DFT results

[a Pourbaix diagram (r2SCAN, with tabulated energies of ions and oxides)] LuMn2O5(OH) [Cm], pH: 14: worst-case Pourbaix instability (pH = 14, E = 0.6 to 1.5 V) = 0.12 eV/atom, maximum percentage of non-O, non-H atoms lost to dissolution or gas evolution at pH 14 from 0.6 to 1.5 V = 67 %, volume of O-bearing solid corrosion products normalised to the parent volume where the parent is least stable in the 0.6 to 1.5 V window at pH 14 = 0.7
[a Pourbaix diagram (r2SCAN, with tabulated energies of ions and oxides)] spinel zinc cobaltite, pH: 14, window: concentration: worst-case Pourbaix instability (pH = 14, E = 0.6 to 1.5 V) = 0.00 eV/atom, maximum percentage of non-O, non-H atoms lost to dissolution or gas evolution at pH 14 from 0.6 to 1.5 V = 0.0 %, volume of O-bearing solid corrosion products normalised to the parent volume where the parent is least stable in the 0.6 to 1.5 V window at pH 14 = 0.0, log10 of its highest solubility in mol/kg at pH 14 from 0.6 to 1.5 V = -6